Simulation summary

[PET-OMAD-S+D3(BJ) (machine-learned potential)] SrRu2O6 [P-31m], +1.5% biaxial strain in the (11-20) plane: volume = 13.3 Å³ per atom
[HSE06] GaVO4 [Cmmm], on the lattice of GaTaO4: mean distance to the nearest neighbour = 1.928 Å, mean distance from the V site to its 6 nearest neighbours = 1.918 Å
[PBEsol] Fe₄CoNi₂ [Fmm2], (001) in-plane biaxial strain of +2%: longest distance from Co to its first shell of neighbours = 2.468 Å, strain normal to the (001) plane = -1.574 %
[r2SCAN] Mn2AlB2 MAB phase [Cmmm]: net moment = 0.18 μB per atom
[PET-MAD-S 1.6 (machine-learned potential)] In2Al2PAs3 [Cmmm]: energy of formation = -0.15 eV per atom
[PBEsol] BaAg₂GeSSe₃ [P1]: volume = 25.2 Å³ per atom
[HSE06] Mg₂La₂Sb₂N [I4/mmm]: energy of formation = -1.13 eV per atom
[rVV10] octafluoronaphthalene (C₁₀F₈), +1.6% uniaxial strain parallel to [010]: volume = 12.0 Å³ per atom [expt.: unstrained C10F8 (P21/c): volume 11.76 Å³/atom (100 K, diffraction)]
[r2SCAN] Ta2Nb2SiC2 [R3m], -1.2% biaxial strain in the (0001) plane: density of states within about 0.2 eV of the Fermi level = 0.622 states/eV per atom, mean in-plane stress, positive in tension = -4.088 GPa
[r2SCAN] CuAgHgSnTe₄ [I-4]: lattice constant a = 6.403 Å, lattice constant c = 12.50 Å, density = 6.486 g/cm³, mean distance to the nearest neighbour = 2.662 Å, shortest distance from Te to its first shell of neighbours = 2.569 Å, longest distance from Te to its first shell of neighbours = 2.867 Å
[PBE+U] Cs₂CuCo₃F₁₂ [R-3m]: calculated gap between filled and empty bands at the mesh's k-points, which can be wider than the band gap (0 if under 0.1 eV) = 0.00 eV
[r2SCAN] iridium dinitride [P2₁/c], (100) in-plane biaxial strain of -1.5% (remark: doubtful: two programs disagree under PBEsol): energy relative to the unstrained cell = 12.93 meV/atom
[PET-OMat-S (machine-learned potential)] LaPdCuLi [R3m]: lowest optical phonon at the zone centre (negative if imaginary) = 82.80 cm⁻¹
[r2SCAN] TaTiN [P4/nmm]: density = 10.63 g/cm³, mean distance to the nearest neighbour = 2.218 Å, lattice constant a = 3.065 Å, lattice constant c = 8.078 Å, mean distance from the Ti site to its first shell of neighbours = 2.263 Å
[N12] ordered Zr₀.₂₅Hf₀.₇₅Se₂ [R-3m]: mean electron mass = 0.38 electron masses
[PBEsol] Mg₃Al₂SiO₈ [Cm], (010) in-plane biaxial strain of +0.5%: hole mass (harmonic mean over directions) = 3.693 m_e, energy relative to the unstrained cell = 0.335 meV/atom, mean in-plane stress, positive in tension = 1.349 GPa
[r2SCAN] Sr₂Zn₄Ga₃Sn [P-4m2]: density of states within about 0.2 eV of the Fermi level = 0.341 states/eV per atom
[MACE-MPA-0 (machine-learned potential)] TaWC₂ [Imm2]: shear modulus (Hill average) = 172.2 GPa, Young's modulus (Hill average) = 451.6 GPa, Poisson's ratio (Hill average) = 0.311, longitudinal speed of sound in a polycrystal = 6.505 km/s, transverse speed of sound in a polycrystal = 3.405 km/s, elastic Debye temperature = 511.9 K
[PBEsol] Ba₂Ca₂ZnCu [Amm2]: density = 3.796 g/cm³, mean distance to the nearest neighbour = 3.005 Å, lattice constant a = 4.342 Å, lattice constant b = 4.272 Å, mean distance from the Cu site to its 2 nearest neighbours = 2.550 Å
[PBEsol] Pb₂SnHgTe₄ [Cmmm]: density of states within about 0.2 eV of the Fermi level = 0.281 states/eV per atom
[HSEsol] Sr₂AuSn [Amm2]: bulk modulus = 37 GPa
[optPBE-vdW] TmZnIn [P6₃/mmc]: net moment = 0.43 μB per atom
[PBEsol] VWMoPd [I4mm]: volume = 14.7 Å³ per atom
[HSE06+D3] WCl₃Br [C2/m], at p = 0.5 GPa (remark: doubtful): calculated smallest direct gap = 1.361 eV
[r2SCAN] ZrTiSn2Se2 [P4mm], at 4 GPa: lattice constant a = 3.884 Å, lattice constant c = 8.138 Å, density = 7.228 g/cm³, mean distance to the nearest neighbour = 2.745 Å, shortest distance from Ti to its first shell of neighbours = 2.706 Å, longest distance from Ti to its first shell of neighbours = 2.949 Å
[PBEsol] IrCo₁₂Ga₃ [P4/mmm]: volume = 11.1 Å³ per atom
[r2SCAN] CaAuAs [P-6m2], +2.4% uniaxial strain parallel to [1-100]: mean transverse strain = -0.778 %
[HSE06+D3] C₁₆H₂₈CuN₂O₂ [C2/c], (100) in-plane biaxial strain of -2.25%: calculated band gap = 2.85 eV
[HSE12s] A15 V₃Sn, (111) in-plane biaxial strain of -1.5%: calculated band gap = 0.00 eV [expt.: unstrained V3Sn (Pm-3n): band gap 0 eV (a metal, no gap)]
[GW (G0W0 from HSE06)] ZrPt₂Se₆ [C2/m], +2.4% biaxial strain parallel to (001), zero out-of-plane strain: calculated band gap = 1.43 eV
[HSE06] AgCuZnSnTe₄ [Aem2] (remark: doubtful: it includes the strain energy of another functional's geometry): energy of formation = -0.30 eV per atom
[HSE06@PBE] ordered Ga₀.₈₇₅Al₀.₁₂₅N [Cm], at p = 8 GPa: calculated smallest direct gap = 3.719 eV